{"formula": "orthorhombic Sc₃CoAg₂", "sg": "#65", "case": "+1.2% equibiaxial strain in (001)", "xc": "PET-OMat-S (machine-learned potential)", "volume [Å³ per atom]": 18.8}
{"formula": "orthorhombic InVO₄", "sg": "#63", "case": "+1% equibiaxial strain in (001)", "xc": "PBEsol", "volume [Å³ per atom]": 13.7, "experimental value": "unstrained InVO4 (Cmcm): volume 13.53 Å³/atom (diffraction)"}